{"formula": "tetragonal TiNbRu2", "sg": "P4/mmm", "xc": "PBEsol", "volume per atom [Å³ per atom]": 14.7}
{"formula": "rhombohedral MgHgSeTe", "sg": "R3m", "case": "neutral V_Se defect, supercell size: 28 atoms, reference: pure elements", "xc": "PET-MAD-S 1.6 (machine-learned potential)", "defect formation energy [eV]": 2.62}
{"formula": "(010) monoclinic Sr2CN2Cl2 surface", "sg": "C2/m", "case": "thickness t = 6.3 Å", "xc": "PBEsol", "surface energy σ [J/m2]": 0.46}
{"formula": "orthorhombic CoNiCu", "sg": "Imm2", "xc": "optB88-vdW", "DOS near E_F (about ±0.2 eV) [states/eV per atom]": 1.192, "average Fermi velocity [10⁵ m/s]": 2.305, "spin polarisation of the electronic states near the Fermi level [%]": -74.03, "largest atomic spin magnetic moment [μB]": 1.560}
{"formula": "NiAl2", "sg": "Immm", "case": "(001) surface, 4.0 Å film", "xc": "r²SCAN", "remark": "doubtful: it includes the strain energy of another functional's geometry", "surface energy σ [J/m2]": 1.76}
{"formula": "SnSb", "sg": "I-4m2", "xc": "MACE-MPA-0 (machine-learned potential)", "heat of formation [eV/atom]": 0.03}
{"formula": "rock-salt PbTe", "sg": "Fm-3m", "xc": "PBE", "volume per atom [Å³ per atom]": 35.2, "observed": "volume 33.60 Å³/atom (diffraction)"}
{"formula": "MgSnSSe", "sg": "R3m", "case": "(11-20) surface, 5.9 Å film", "xc": "LDA", "surface energy σ [J/m2]": 0.54}
{"formula": "(11-20) trigonal Cd2SSe surface", "sg": "P3m1", "case": "thickness t = 4.2 Å", "xc": "PBE0@PBE", "calculated energy gap [eV]": 3.86}
{"formula": "ZrTaC2", "sg": "P4/mmm", "xc": "PBEsol", "polycrystalline shear modulus in the Voigt-Reuss-Hill approximation [GPa]": 207.9, "modulus of elasticity (Hill average) [GPa]": 503.1, "Poisson's ratio ν_H in the Hill approximation": 0.209, "v_L (polycrystal) [km s⁻¹]": 7.353, "S-wave velocity of the polycrystalline material [km s⁻¹]": 4.457, "Debye temperature (elastic) [K]": 645.1}
{"formula": "monoclinic MgInPO5", "sg": "P2_1/c", "xc": "MACE-MPA-0 (machine-learned potential)", "volume per atom [Å³ per atom]": 13.3}
{"formula": "(0001) hexagonal SiSn surface", "sg": "P-6m2", "case": "slab thickness 14.1 Å, H-passivated", "xc": "PBE", "calculated E_g^dir [eV]": 0.208}
{"formula": "PbB2GeO6", "sg": "R-3", "case": "Bi substituting for Pb, 1 in 4", "xc": "PBE", "net magnetic moment of the simulation cell (spin only) [μB]": 0.998, "largest atomic spin magnetic moment [μB]": 0.403}
{"formula": "AlN", "case": "+2.4% biaxial strain in the (0001) plane", "xc": "r2SCAN+D3(BJ)-ATM", "calculated largest gap near E_F [eV]": 4.333, "calculated energy separation between the highest filled and lowest empty states [eV]": 4.333, "observed": "unstrained AlN (P63mc): band gap 5.9 eV"}
{"formula": "rhombohedral LuYPCl", "sg": "R3m", "xc": "PBEsol", "heat of formation [eV/atom]": -1.57}
{"formula": "tetragonal LiZnPS4", "sg": "I-4", "xc": "PBEsol", "a-axis lattice constant [angstrom]": 5.721, "cell parameter along the c axis [angstrom]": 8.881, "observed": "a = 5.738, c = 8.914 Å (diffraction)"}
{"formula": "Hf2SnSe6", "sg": "P-3m1", "case": "N substituting for Se (site 1 of 3), 1 in 24", "xc": "r2SCAN+D3(BJ)", "remark": "doubtful", "net magnetic moment of the simulation cell (spin only) [μB]": 0.335, "largest atomic spin magnetic moment [μB]": 0.062}
{"formula": "trigonal CdZnSe2", "sg": "P3m1", "xc": "Stillinger-Weber (force field)", "volume per atom [Å³ per atom]": 25.1}
{"formula": "L12 PtAu3", "xc": "PBEsol", "S-wave velocity of the polycrystalline material [km s⁻¹]": 1.157, "Debye temperature (elastic) [K]": 154.1}
{"formula": "(11-20) rhombohedral AlBAs2 surface", "sg": "R3m", "case": "thickness t = 16.7 Å", "xc": "PBE", "surface energy σ [J/m2]": 0.44}
{"formula": "Pd", "sg": "Fm-3m", "case": "neutral Pd interstitial, 27-atom cell", "xc": "RPBE", "remark": "doubtful", "DOS near E_F (about ±0.4 eV) [states/eV per atom]": 1.513}
{"formula": "(11-20) trigonal MgGeN2 surface", "sg": "P3m1", "case": "thickness t = 4.8 Å", "xc": "HSE06@PBE", "calculated energy gap [eV]": 2.02, "observed": "MgGeN2 (Pna21): band gap 4.28 eV (film, optical transmittance)"}
{"formula": "monoclinic CrBr2", "sg": "C2/m", "case": "2D slab, thickness 1 layer", "xc": "PBE+D3(BJ)", "remark": "not the ground state", "net magnetization [μ_B/atom]": 1.33}
{"formula": "SnGe2", "sg": "P3m1", "case": "neutral Sn vacancy (site 2 of 2), 24-atom cell", "xc": "PBE", "DOS near E_F (about ±0.4 eV) [states/eV per atom]": 0.241}